DFT results

PET-OMat-S (machine-learned potential) predicts that rhombohedral Sb [R-3m] has a cell volume per atom of 32.0 Å^3/atom. Experiment gives it a volume of 30.20 Å³/atom (diffraction). rev-vdW-DF2 gives Cd2Bi2Te5 [P-3m1] (under uniaxial strain of -0.75% in the [1-100] direction) a cell volume per atom of 33.7 Å^3/atom. PET-OMat-S (machine-learned potential) gives Fe2Mo [P63/mmc] a cell volume per atom of 12.2 Å^3/atom. PET-OMAD-S (machine-learned potential) predicts that SiGe7 [Cm] (pressurized to 1 GPa) has a cell volume per atom of 22.0 Å^3/atom. r2SCAN+D3(BJ) predicts that Bi3Sb3Se4S2 [P3m1] (at 1.5 GPa) has a cell volume per atom of 26.9 Å^3/atom. MACE-MPA-0 (machine-learned potential) gives Ca2In2O5 [Ima2] (biaxial ε_∥ = +1%, (001) plane) a cell volume per atom of 14.9 Å^3/atom. r2SCAN gives InGaS3 [C2/m] (biaxial ε_∥ = -0.5%, (001) plane) a cell volume per atom of 21.7 Å^3/atom. AM05 gives In2AlGaP3As [Amm2] a cell volume per atom of 23.4 Å^3/atom. PBEsol predicts that rock-salt CsH [Fm-3m] has a cell volume per atom of 30.5 Å^3/atom. In the lab, it shows a volume of 32.40 Å³/atom (diffraction). PBEsol predicts that KMnH3 [Pm-3m] has a cell volume per atom of 11.7 Å^3/atom. PET-OMAD-S+D3(BJ) (machine-learned potential) gives NaLaScNbO6 [C2/m] (+2% uniaxial strain along [100]) a cell volume per atom of 12.6 Å^3/atom. PBE+D3 gives Ge2CO2 [I-4m2] (biaxial ε_∥ = -0.5%, (001) plane) a cell volume per atom of 12.3 Å^3/atom. vdW-DF-C09 predicts that AlBNP [P-6m2] has a cell volume per atom of 14.1 Å^3/atom. MACE-MPA-0+D3(BJ) (machine-learned potential) predicts that Sn5O6 [P21/c] (under uniaxial strain of +2% in the [001] direction) has a cell volume per atom of 17.8 Å^3/atom. PET-OMAD-S (machine-learned potential) gives Au2Sn [P63/mmc] a cell volume per atom of 19.6 Å^3/atom. PBEsol gives ScInS2Se [P2/m] a cell volume per atom of 22.5 Å^3/atom. PBE+U predicts that Ag2Mn2O3 [P43212] has a cell volume per atom of 16.0 Å^3/atom. PBE predicts that V6Ru16AsP6 [Fm-3m] has a cell volume per atom of 13.6 Å^3/atom. PBEsol predicts that Ta2TiVC4 [C2/m] (under uniaxial strain of +1% in the [010] direction) has a cell volume per atom of 10.2 Å^3/atom. LDA gives InGaPBi [Pmm2] a cell volume per atom of 27.3 Å^3/atom. r2SCAN predicts that LaPd2In [P63/mmc] has a cell volume per atom of 22.1 Å^3/atom. In the lab, LaPd2In (P63/mmc) shows a volume of 21.84 Å³/atom (293 K, diffraction). SCAN gives Ag [Im-3m] a cell volume per atom of 17.1 Å^3/atom. When Ag (Fm-3m) is measured, the volume is 16.87 Å³/atom (diffraction). PET-OMAD-S (machine-learned potential) gives SnPbGe2 [Pmm2] (-2.4% biaxial strain in the (100) plane) a cell volume per atom of 29.3 Å^3/atom. PBEsol gives orthorhombic NiSi [Pnma] (pressurized to 6 GPa) a cell volume per atom of 11.4 Å^3/atom. Experimentally, NiSi (Pnma) at ambient pressure has a volume of 12.10 Å³/atom (diffraction). GFN1-xTB (tight binding) predicts that AlB7N8 [Imm2] (remark: doubtful: it relaxed to a cell whose proportions differ from the given one's by over 8%) has a cell volume per atom of 10.8 Å^3/atom. GFN1-xTB (tight binding) predicts that PbGeSi4N8 [R3m] has a cell volume per atom of 10.0 Å^3/atom. PET-OMat-S (machine-learned potential) gives In3P2As [Imm2] (under uniaxial strain of +3% in the [100] direction) a cell volume per atom of 27.8 Å^3/atom. GFN1-xTB (tight binding) gives As2YB3N6 [P3m1] (remark: doubtful: it relaxed to a cell whose proportions differ from the given one's by over 8%) a cell volume per atom of 11.0 Å^3/atom. r2SCAN gives PdPb2 [I4/mcm] (biaxial ε_∥ = +4.5%, (001) plane) a cell volume per atom of 24.9 Å^3/atom. In experiments on unstrained PdPb2 (I4/mcm), the volume is 22.95 Å³/atom (diffraction). EAM (force field) gives PtCu2 [P-3m1] a cell volume per atom of 12.4 Å^3/atom. PBE gives TiCu [P-6m2] a cell volume per atom of 14.5 Å^3/atom. Experiment gives TiCu (P4/mmm) a volume of 14.08 Å³/atom (diffraction). LDA predicts that Ga2O3 [R3m] has a cell volume per atom of 10.3 Å^3/atom. As measured, Ga2O3 (C2/m) has a volume of 10.44 Å³/atom (273 K, diffraction).